According to DFT-r2SCAN, TaNbPd6 in P-6m2 (+1% biaxial strain in the (11-20) plane) has a volume of 15.4 Å³ per atom. At the DFT-PBEsol level, TaWMo₃ in Cm, No. 8 shows a volume of 15.8 Å³ per atom. At the rigid-ion Morse (force field) level, hexagonal Gd₂O₃ in P3̄m1, No. 164 shows a volume of 15.1 Å³ per atom. In the lab, Gd2O3 (Ia-3) shows a volume of 15.70 Å³/atom (diffraction). According to DFT-PBEsol, Ir₄CuNi₃ in Fmm2, No. 42 has a volume of 12.6 Å³ per atom.